{"compound": "MnCu4ZnGaSn", "space_group": "P4/mmm", "method": "PBEsol+SOC", "density of states within about 0.2 eV of the Fermi level [states/eV per atom]": 0.343, "largest spin moment on one atom [μB]": 3.374, "largest orbital moment on one atom, in size [μB]": 0.003}
{"compound": "fluorite-type PtSn2", "space_group": "Fm-3m", "system": "(111) plane strained biaxially by +1.5%, remaining dimensions unchanged", "method": "DFT (r2SCAN)", "density of states within about 0.2 eV of the Fermi level [states/eV per atom]": 0.329, "mean Fermi velocity [10⁵ m/s]": 9.265, "energy relative to the unstrained cell [meV/atom]": 6.944, "mean in-plane stress, positive in tension [GPa]": 3.240}
{"compound": "HfMoSnS6", "space_group": "Cm", "method": "rev-vdW-DF2", "volume [Å³ per atom]": 21.0}
{"compound": "TiWAlC", "space_group": "P-6m2", "system": "uniaxial strain ε = +1% along [1-100]", "method": "DFT-PBEsol", "density of states within about 0.2 eV of the Fermi level [states/eV per atom]": 0.526, "energy relative to the unstrained cell [meV/atom]": 1.121, "uniaxial stress, positive in tension [GPa]": 2.914}
{"compound": "ScInSe2O8", "space_group": "P-3m1", "method": "DFT (r2SCAN)", "onset of strong absorption (10 per μm) [eV]": 4.247, "reflectance at 589 nm [%]": 9.598, "refractive index at 589 nm": 1.898, "extinction coefficient at 589 nm": 0.000, "refractive index at 193 nm": 1.702, "extinction coefficient at 193 nm": 1.492}
{"compound": "HfNi2Al5", "space_group": "I4/mmm", "system": "-1.5% biaxial strain in the (001) plane", "method": "DFT (r2SCAN)", "lattice constant a [Å]": 3.919, "lattice constant c [Å]": 14.56, "density [g/cm³]": 6.397, "mean distance to the nearest neighbour [Å]": 2.490, "shortest distance from Ni to its first shell of neighbours [Å]": 2.396, "longest distance from Ni to its first shell of neighbours [Å]": 2.782}
{"compound": "Hg4S3Se", "space_group": "P-4m2", "method": "MACE-MPA-0 (machine-learned potential)", "formation energy [eV per atom]": -0.15}
{"compound": "Pb2CdSnS4", "space_group": "P4mm", "system": "(001) plane strained biaxially by +1.5%, remaining dimensions unchanged", "method": "PET-OMat-S (machine-learned potential)", "energy relative to the unstrained cell [meV/atom]": 4.512, "mean in-plane stress, positive in tension [GPa]": 1.813}
{"compound": "InGaN2", "space_group": "P-3m1", "method": "DFT (r2SCAN)", "lattice constant a [Å]": 3.144, "lattice constant c [Å]": 15.48, "density [g/cm³]": 7.989, "mean distance to the nearest neighbour [Å]": 2.214}
{"compound": "cubic CdSe", "space_group": "F-43m", "system": "uniaxial strain ε = +0.75% along [111]", "method": "hybrid DFT (HSE06)", "lattice constant a [Å]": 6.155, "density [g/cm³]": 5.453, "mean distance to the nearest neighbour [Å]": 2.664, "shortest distance from Se to its first shell of neighbours [Å]": 2.664, "longest distance from Se to its first shell of neighbours [Å]": 2.669, "mean transverse strain [%]": -0.214, "expt.": "unstrained CdSe (zincblende, F-43m): density 5.67 g/cm³; unstrained CdSe (β (cubic), F-43m): a = 6.05 Å"}
{"compound": "Pb6Si3C", "space_group": "R3m", "method": "PET-MAD-S 1.6 (machine-learned potential)", "lowest optical phonon at the zone centre (negative if imaginary) [cm⁻¹]": 21.11}
{"compound": "IrCuAl", "space_group": "Imma", "method": "DFT-PBEsol", "calculated band gap [eV]": 0.00}
{"compound": "Cs2AgSnBr5Cl", "space_group": "I4mm", "method": "PBEsol+D3(BJ)", "remark": "doubtful: it includes the strain energy of another functional's geometry", "formation energy [eV per atom]": -1.40}
{"compound": "Ti3Co13", "space_group": "P-6m2", "system": "under 16 GPa", "method": "MEAM (force field)", "volume [Å³ per atom]": 10.7}
{"compound": "Cd3P2O8", "space_group": "P-1", "method": "MACE-MPA-0 (machine-learned potential)", "bulk modulus [GPa]": 58}
{"compound": "infinite-layer LaNiO2", "method": "DFT (r2SCAN)", "lattice constant a [Å]": 3.947, "lattice constant c [Å]": 3.375, "density [g/cm³]": 7.253, "mean distance to the nearest neighbour [Å]": 2.129, "shortest distance from O to its first shell of neighbours [Å]": 1.973, "longest distance from O to its first shell of neighbours [Å]": 1.973, "expt.": "a = 3.958, c = 3.363 Å (infinite-layer tetragonal, 300 K, powder XRD)"}
{"compound": "Gd2MoO6", "space_group": "I-42m", "method": "M06-SX", "calculated band gap [eV]": 5.17, "expt.": "Gd2MoO6 (C2/c): band gap 3.28 eV (powder, absorption edge from reflection spectrum)"}
{"compound": "Ti4MoGa", "space_group": "P4/mcc", "method": "DFT-PBEsol", "lowest optical phonon at the zone centre (negative if imaginary) [cm⁻¹]": -47.78}
{"compound": "Ca2Al2Te5", "space_group": "P-3m1", "method": "rSCAN", "electron effective mass [electron masses]": 0.18}
{"compound": "AuBiAs", "space_group": "P2_13", "method": "DFT (r2SCAN)", "bulk modulus [GPa]": 84}
{"compound": "La4Ti3O12", "space_group": "R-3", "system": "(0001) plane strained biaxially by +1.6%", "method": "DFT-PBEsol", "calculated band gap [eV]": 2.82, "expt.": "La4Ti3O12 (R-3): optical gap 3.9 eV (at an unstated temperature, from a diffuse-reflectance Tauc plot, on a powder)"}
{"compound": "W2Mo2CrN5", "space_group": "P3m1", "system": "P3m1 ordering, 14% unlike pairs", "method": "DFT-PBEsol", "density of states within about 0.4 eV of the Fermi level [states/eV per atom]": 0.625, "energy relative to the P3m1 order with 9% unlike pairs [meV/atom]": 3.766}
{"compound": "Hf2ZrGeO8", "space_group": "Cmmm", "method": "DFT (r2SCAN)", "density [g/cm³]": 7.655, "mean distance to the nearest neighbour [Å]": 1.984, "lattice constant a [Å]": 6.680, "lattice constant b [Å]": 6.686, "lattice constant c [Å]": 6.303, "mean distance from the Zr site to its 6 nearest neighbours [Å]": 2.104}
{"compound": "AgInGeS4", "space_group": "I-4", "method": "WC", "electron effective mass [electron masses]": 0.23}
{"compound": "KZnCoH6", "space_group": "P312", "method": "HSEsol", "calculated smallest direct gap [eV]": 4.007, "hole mass (harmonic mean over directions) [m_e]": 0.690}
{"compound": "Hg2SnGeP4", "space_group": "I-4", "method": "DFT (r2SCAN)", "formation energy [eV per atom]": 0.00}
{"compound": "Fe6TlGe", "space_group": "P4/mmm", "method": "WC", "density of states within about 0.2 eV of the Fermi level [states/eV per atom]": 0.604, "spin polarisation near the Fermi level [%]": -42.82, "largest spin moment on one atom [μB]": 2.477}
{"compound": "MgMn2Hg2Te5", "space_group": "Cm", "system": "no spin", "method": "BEEF-vdW", "calculated band gap [eV]": 0.00}
{"compound": "Co2FeAl4", "space_group": "I4mm", "method": "vdW-DF-cx", "calculated band gap [eV]": 0.00}
{"compound": "CaSnI4", "space_group": "C2/m", "method": "DFT (LDA)", "volume [Å³ per atom]": 37.5}
{"compound": "CrRu3", "space_group": "Pm-3m", "system": "+0.8% uniaxial strain along [001]", "method": "PET-OMat-S (machine-learned potential)", "energy relative to the unstrained cell [meV/atom]": 0.524, "uniaxial stress, positive in tension [GPa]": 1.621}
{"compound": "Ta3B4", "space_group": "Immm", "system": "under +1.5% shear between [100] and [001]", "method": "DFT (r2SCAN)", "mean distance to the nearest neighbour [Å]": 2.060, "shortest distance from B to its first shell of neighbours [Å]": 1.800, "longest distance from B to its first shell of neighbours [Å]": 1.859}